Formula	Space group	System	Theory	Result	measured
Al7Au3Lu	R-3c, rhombohedral	-0.5% uniaxial strain along [11-20]	r²SCAN	mean transverse strain 0.138 %	-
mitrofanovite Pt3Te4	R-3m, rhombohedral	-0.8% biaxial strain in the (0001) plane	LDA	volume 22.8 Å³ per atom	unstrained Pt3Te4 (R-3m): volume 23.21 Å³/atom (diffraction)